Simulation summary

* rhombohedral ZrNCl [R3̄m]: evGW0 from PBE minimum vertical QP gap in eigenvalue-only self-consistent GW with fixed W (evGW0) 3.39 eV [experiment: smallest direct gap = 3.4 eV (at an unstated temperature, by optical absorption)]
* tetragonal KBCl₄ [I4̄2m]: evGW0 from r2SCAN minimum vertical QP gap in eigenvalue-only self-consistent GW with fixed W (evGW0) 9.87 eV
* CdZnP2O7 [C2]: evGW0 from r2SCAN minimum vertical QP gap in eigenvalue-only self-consistent GW with fixed W (evGW0) 7.46 eV
* rhombohedral TlAlO₂ [R32]: evGW0 from PBE minimum vertical QP gap in eigenvalue-only self-consistent GW with fixed W (evGW0) 4.42 eV
* cubic LiCaH₃ [Pm3̄m]: evGW0 from PBE minimum vertical QP gap in eigenvalue-only self-consistent GW with fixed W (evGW0) 5.13 eV
* SiB2O5 [C2]: evGW0 from r2SCAN minimum vertical QP gap in eigenvalue-only self-consistent GW with fixed W (evGW0) 10.25 eV
* antiperovskite Li₃OBr: evGW0 from r2SCAN minimum vertical QP gap in eigenvalue-only self-consistent GW with fixed W (evGW0) 7.41 eV
* monoclinic NaScB₂O₅ [P2₁/c]: evGW0 from r2SCAN minimum vertical QP gap in eigenvalue-only self-consistent GW with fixed W (evGW0) 9.18 eV